Simulation summary

With DFT (PBEsol), we obtain for the (001) surface of Hf2Zn3 [Cmcm] (4.2 Å film) an E_surf of 1.71 J m-2. With hybrid DFT (HSE06), we obtain for a substitutional vanadium impurity at the silver site in beta-silver aluminate (sublattice concentration 1/8) (remark: doubtful: the moment doesn't fit the electron count, so bands are partly filled on this k-mesh) a calculated largest Eg near the Fermi energy of 0.978 eV, a calculated energy gap between occupied and unoccupied states of 0.000 eV, a net magnetic moment of the simulation cell (spin only) of 3.5 Bohr magnetons and a highest spin moment of any atom of 2.659 Bohr magnetons. When undoped AgAlO2 (Pna21) is measured, the band gap is 2.95 eV (powder).